Computed values

Compound, Space group, Functional, Result, measured
cesium holmium zinc telluride (CsHoZnTe3), Cmcm, RPBE, a-axis lattice constant 4.506 angstrom; unit cell dimension b 17.935 angstrom; unit-cell edge length c 11.899 angstrom, "a = 4.376, b = 16.721, c = 11.582 Å (153 K, X-ray diffraction, on the paper's own axes)"
NiSO4·H2O, C2/c, r2SCAN meta-GGA, a-axis lattice constant 6.751 angstrom; unit cell dimension b 7.678 angstrom; unit-cell edge length c 7.387 angstrom; β 116.89 deg, "a = 6.829, b = 7.605, c = 7.463 Å (monoclinic kieserite type (alpha), single crystal, 293 K, C2/c setting, single-crystal XRD, on the paper's own axes)"
GdCd4O(BO3)3, Cm, AM05, a-axis lattice constant 7.920 angstrom; unit cell dimension b 15.697 angstrom; unit-cell edge length c 3.526 angstrom; β 100.15 deg, -
La2Hf2O7 pyrochlore, -, r2SCAN+rVV10, a-axis lattice constant 10.745 angstrom, a = 10.78 Å (pyrochlore)